Simulation summary

At the rev-vdW-DF2 level, an atomically thin sheet of TaVMo2O11 (R3m, #160) (1L nanosheet) shows a ΔHf of -2.30 eV/atom.
As measured, undoped Ag2ZnGeS4 (tetragonal, I-42m) has a band gap of 2.5 eV. According to HSE06, Hg substituting for Zn in Ag2ZnGeS4 (Pmn21) (1 in 4) has a calculated maximum bandgap in the neighbourhood of the Fermi energy of 1.761 eV and a calculated energy gap between occupied and unoccupied states of 1.761 eV.
At the optB86b-vdW level, the (010) surface of CsKC2 (Pnma) (11.7 Å film) (remark: doubtful: it includes the strain energy of another functional's geometry) shows an E_surf of 0.36 J m-2.
At the PBEsol level, ScCo2Ga3 (Cmcm, #63) shows an electronic DOS in a window of about ±0.4 eV centered on the Fermi energy of 0.570 states/eV per atom, a G_Hill of 55.35 GPa, an isotropic Young's modulus in the Voigt–Reuss–Hill (VRH) scheme of 145.6 GPa, a ν (Hill average) of 0.315, a vL (polycrystal) of 5.338 km/s and a speed of sound (shear waves, polycrystal) of 2.775 km/s.
According to SevenNet-l3i5 (machine-learned potential), a Cl-on-Se substitution (Cl_Se) (next to 1 Cd, 2 In and 1 Li) in LiCdInSe3 (Cm, #8) (on 1 of 18 sublattice sites) has an energy of substitution of -0.38 eV.
At the LDA level, ordered LaAs0.8Sb0.2 (Immm, #71) shows an electronic DOS in a window of about ±0.4 eV centered on the Fermi energy of 0.198 states/eV per atom.
At the PBEsol level, an Al-on-Ga substitution (Al_Ga) in Ag2GaBSe4 (I-4, #82) (on 1 of 4 sublattice sites) shows an energy of substitution of -0.60 eV.
According to SCAN+rVV10, MgBe2Zn2S5 (R3m) (remark: doubtful: it includes the strain energy of another functional's geometry) has a ΔHf of -1.18 eV/atom.
According to r²SCAN, a Ni-on-Pt substitution (Ni_Pt) (site 3 of 4) in Pt9AlSn2 (P4/mmm, #123) (on 1 of 36 sublattice sites) has an electronic DOS in a window of about ±0.4 eV centered on the Fermi energy of 0.409 states/eV per atom.
According to r²SCAN, an As-on-Se substitution (As_Se) (4-fold site) in La2Se3 (P21/m, #11) (on 1 of 24 sublattice sites) has a M_tot per cell of 1 Bohr magnetons and a maximum spin magnetic moment on a single atom of 0.435 Bohr magnetons.
At the PBEsol level, an Au-on-Cu substitution (Au_Cu) (site 1 of 2) in La3Cu2BiO8 (P4mm, #99) (on 1 of 4 sublattice sites) shows an electronic DOS in a window of about ±0.4 eV centered on the Fermi energy of 0.133 states/eV per atom, a M_tot per cell of 0.000 Bohr magnetons and a maximum spin magnetic moment on a single atom of 0.000 Bohr magnetons.
At the r²SCAN level, a neutral Ag-site vacancy (V_Ag) in Hf2ZrAgN (P4/mmm, #123) (30-atom simulation cell) shows an electronic DOS in a window of about ±0.4 eV centered on the Fermi energy of 0.718 states/eV per atom.
According to BEEF-vdW, a Sb-on-Ge substitution (Sb_Ge) (4-fold site) in Ti4Pt3NiGe4 (P-4m2, #115) (on 1 of 16 sublattice sites) has a calculated maximum bandgap in the neighbourhood of the Fermi energy of 0.680 eV and a calculated energy gap between occupied and unoccupied states of 0.000 eV.
At the r²SCAN level, a Se-on-Br substitution (Se_Br) in a sheet of CdMn2Br6 (on 1 of 24 sublattice sites) shows a calculated maximum bandgap in the neighbourhood of the Fermi energy of 2.054 eV and a calculated energy gap between occupied and unoccupied states of 0.172 eV.
According to DD-r2SCANH, wolframite-type InVO4 (P2/c) has a calculated maximum bandgap in the neighbourhood of the Fermi energy of 3.144 eV and a calculated energy gap between occupied and unoccupied states of 3.144 eV.
Experimentally, ZnAs2 (P21/c) has a = 9.287, b = 7.691, c = 8.01 Å (X-ray diffraction, on the paper's own axes). At the r²SCAN level, ZnAs2 (P21/c, #14) shows an a of 9.260 Å, a lattice parameter b of 7.698 Å, a c-axis length of 8.023 Å and a lattice parameter β (conventional cell) of 102.5 degrees.
According to r2SCAN+D3(BJ), a neutral W-site vacancy (V_W) (site 1 of 3) in NbW3S7Se (P3m1, #156) (36-atom supercell, referenced to the pure elements) has a formation energy of 5.64 eV.
At the MACE-MPA-0 (machine-learned potential) level, Pb5S3Se2 (I4/mmm) shows a lowest zone-center optical phonon frequency (negative if imaginary) of -38.91 cm⁻¹.
According to PET-MAD-S 1.6 (machine-learned potential), BiSbSi3S9 (P63) has an elastic Debye temperature θD of 219.9 K.
In the lab, bulk MnAl3 (phase not stated) shows a band gap of 0 eV (metallic, no gap). At the HSE06 level, the (100) face of MnAl3 (P42/mnm, #136) (slab thickness = 12.4 Å) shows a calculated band gap of 0.00 eV.
According to HSE06, MgHfPt2As2 (I-42d, #122) (remark: doubtful: it includes the strain energy of another functional's geometry) has a ΔHf of -0.99 eV/atom.
According to HSE06, a Ga-on-Cu substitution (Ga_Cu) in Pt2CuAl (P4/mmm, #123) (on 1 of 8 sublattice sites) has an energy of substitution of -0.76 eV.
At the PBEsol level, the (010) surface of HfSn2SiO8 (Immm) (9.8 Å film) shows an ionization energy of 6.59 eV.
At the HSE06 level, Mn substituting for Sc (site 2 of 2) in Y2Sc2GaN5 (R3m) (1 in 6) shows a calculated energy gap between occupied and unoccupied states of 1.269 eV, a M_tot per cell of 4 Bohr magnetons and a maximum spin magnetic moment on a single atom of 3.745 Bohr magnetons.